Calculated properties

Calculations on ordered AlSb0.75As0.25(110) surface [P-43m] with r2SCAN+rVV10 yield a surface energy γ of 0.78 J m-2.
Calculations on the (001) surface of SbSeBr [P21/m] with r2SCAN+D4 yield a surface energy γ of 0.10 J m-2.
With r2SCAN+rVV10, we obtain for TlBH4 [F-43m] a volume of 12.6 Å3/atom.
With HSE06+D3, we obtain for LiAlSn2S4 [P-1] a calculated smallest direct gap of 2.32 eV, a calculated SOC-corrected band gap of 2.23 eV, a ρ of 3.87 g cm⁻³ and an energy relative to competing phases of 72 meV/atom.
With r²SCAN, we obtain for a (130) slab of magnesium zinc oxide (Mg2ZnO3) [Immm] a surface energy γ of 1.00 J m-2.
With r²SCAN, we obtain for gold tantalum tungsten oxide (AuTaWO6) [C2221] a ρ of 8.90 g cm⁻³, an energy relative to competing phases of 59 meV/atom and an atomization energy per atom of 6.23 eV per atom.
With HSE, we obtain for tin hydride (Sn7H) [P-3m1] a calculated smallest direct gap of 0.05 eV.
Calculations on lutetium nickel bromide (Lu2Ni2Br) [P63/mmc] with r²SCAN yield a ρ of 8.70 g cm⁻³, an atomization energy per atom of 4.65 eV per atom and a DOS at the Fermi level of 0.706 per eV per atom.
With r²SCAN, we obtain for hafnium niobium carbide (Hf5NbC6) [C2/m] a ρ of 11.95 g cm⁻³, an energy relative to competing phases of -4 meV/atom, an atomization energy per atom of 8.02 eV per atom and a DOS at the Fermi level of 0.16 per eV per atom.
With r²SCAN, we obtain for palladium gold sulfide (Pd3AuS4) [Cmmm] an E_form of -0.36 eV per atom.
With r²SCAN, we obtain for a (10-11) slab of sodium silver telluride (NaAg2Te2) [P-3m1] a surface energy γ of 0.28 J m-2.
With r2SCAN+rVV10, we obtain for a (001) slab of rubidium tetrachlorozincate (Rb2ZnCl4) [Pnma] an ionization energy of 6.43 eV.
Calculations on barium iridium aluminum silicide (BaIrAl4Si2) [P4/mmm] with r²SCAN yield a ρ of 5.35 g cm⁻³, an energy relative to competing phases of -26 meV/atom, an atomization energy per atom of 4.71 eV per atom and a DOS at the Fermi level of 0.27 per eV per atom.
Calculations on Zr5O4N4 [F-43m] with r²SCAN yield a volume of 14.7 Å3/atom.
Calculations on a (321) slab of cesium lanthanum fluoride (Cs3LaF6) [Ia-3] with r2SCAN+rVV10 (remark: perhaps lowered by a distortion) yield a surface energy γ of 0.35 J m-2.
Calculations on ordered In0.2Al0.8N [P21] with r²SCAN yield a volume of 11.3 Å3/atom.
Calculations on magnesium nickel oxide (MgNiO3) [R-3] with r²SCAN yield a magnetization M of 0.00 μB per atom.
With r²SCAN, we obtain for SrNd2Ga2O7 [P42/mnm] a volume of 12.5 Å3/atom.
Calculations on LaSc(BO3)2 [R-3] with r²SCAN yield an electronic contribution to the dielectric constant of 3.46, a lowest optical phonon frequency ω_opt(Γ) of 91 cm⁻¹ and a wavenumber of the highest vibrational mode at the Brillouin zone center with TO–LO splitting of 1372 cm⁻¹.
Calculations on a (010) slab of strontium scandium oxide (Sr2Sc2O5) [Ima2] with r²SCAN yield a surface energy γ of 1.22 J m-2.
Calculations on W25Mo3GeAs [P4mm] with r²SCAN yield an E_form of -0.01 eV per atom.
With r2SCAN+rVV10, we obtain for a neutral V_Te center in Cu2Ga2Te3S [C2] a change in total supercell magnetisation on introducing a vacancy of 0.00 μ_B.
With r²SCAN, we obtain for a (010) slab of cobalt monoboride (CoB) [Pnma] (slab: large) a ΔE_H2O* (r2SCAN) of -0.56 eV.
With DD-RSH-CAM, as a correction to r2SCAN, we obtain for a (01-12) slab of calcium stannate (CaSnO3) [R-3] an E_vac − E_VBM (DD-RSH-CAM) of 7.90 eV and a depth of the DD-RSH-CAM conduction band minimum below the vacuum level of 1.58 eV. In experiments on CaSnO3 (Pnma), the ionisation energy is 8.207 eV (film, 17 nm, in situ UPS).